DFT results

HSE06 run on InGa2As2Sb(010) surface (space group No. 8), d_slab = 10.5 Å finished: calculated band gap = 1.33 eV
r2SCAN run on CaIrO3 (space group Pnma), (001) surface, 10.5 Å film finished: calculated band gap = 0.00 eV; vs observed: bulk CaIrO3 (post-perovskite, Cmcm): band gap = 0.34 eV (resistivity)
PBEsol run on InAl4AsSb4 (space group No. 44) finished: calculated band gap = 0.90 eV
r2SCAN run on SnC (space group No. 166) finished: calculated band gap = 0.00 eV
PBEsol run on CaCo2B2N (space group No. 139) finished: calculated band gap = 0.00 eV
BEEF-vdW run on Ir2CoZn (space group No. 99) finished: calculated band gap = 0.00 eV
HSE06 run on AuAlS2 (space group P42/m) finished: calculated band gap = 4.50 eV
TASK run on Cu2ZnGeS2TeSe (space group No. 1) finished: calculated band gap = 0.76 eV
HSE06 run on Ag2Au6Al (space group No. 71) finished: calculated band gap = 0.00 eV
HSE06 run on FrZnBi, film with its surfaces parallel to the (11-20) planes, ca. 9 Å thick, outermost bismuth exchanged for antimony finished: calculated band gap = 1.36 eV
MS0 run on Fr2SnI4(100) surface (space group No. 139), d_slab = 15.3 Å finished: calculated band gap = 1.29 eV
HSE06 run on Au2Ag3Zn6, (001) film, about 10 Å thick (on the ordered crystal's own axes), with Cu for the outermost Au finished: calculated band gap = 0.00 eV